Calculated properties

Crystal; Symmetry; Case; observed; Functional; Result
SrZnOS (strontium zinc oxysulfide); P63mc; -; -; HSE06 hybrid DFT; calculated minimum direct energy gap 3.815 eV
Sn3PtS4Se4; P3m1; -; -; rVV10; calculated E_gap 0.62 eV
CsCl-type VRu; -; -; -; TM; E_form -0.24 eV per atom
TiNbZn2; P4/mmm; -1% uniaxial strain along [100]; -; WC; "density of states N(E) averaged over approximately EF ± 0.2 eV 0.697 states/eV per atom; mean Fermi velocity ⟨vF⟩ 3.771 10⁵ m/s"
zinc-blende GaSb; F-43m; at 4 GPa; GaSb (F-43m) at ambient pressure: band gap = 0.8 eV (80 K, optical absorption edge); HSE06 hybrid DFT; calculated E_gap 1.10 eV
chalcopyrite MgSiN2; I-42d; +3% biaxial strain in the (001) plane; -; PBEsol on HSE06 bands with spin–orbit coupling; "orientation-averaged electron mobility at 300 K 202.1 cm²/Vs; electron mobility μn (avg. in strained plane, T = 300 K) 204.8 cm²/Vs; 300 K electron mobility, perpendicular to the plane of strain 196.8 cm²/Vs"
BiSbNb2O8; P-1; -; -; DFT-LDA; effective mass of electrons 1.56 mₑ
Sn3TeSe8; R-3m; -; -; BEEF-vdW; volume 30.4 Å3/atom
WRu2Pt; P4/mmm; -; -; PBEsol+DMFT; "largest lasting magnetic moment of any d shell in the paramagnetic regime 0.062 μ_B; maximum equal-time d-shell moment 1.530 μ_B; ratio of the quasiparticle effective mass to the band mass 1.125"
HgZn3SeTe3; R3m; -; -; Stillinger-Weber (force field); min. optical phonon freq. at Γ (imag. as negative) 35.64 cm-1
NbRuPtCu; Pmmm; -; -; DFT (PBEsol); "isotropic aggregate VS 2.917 km s⁻¹; elastic-constant Debye temperature TD 401.4 K"
NaLaSe2; R-3m; -; -; r2SCAN meta-GGA; volume 28.6 Å3/atom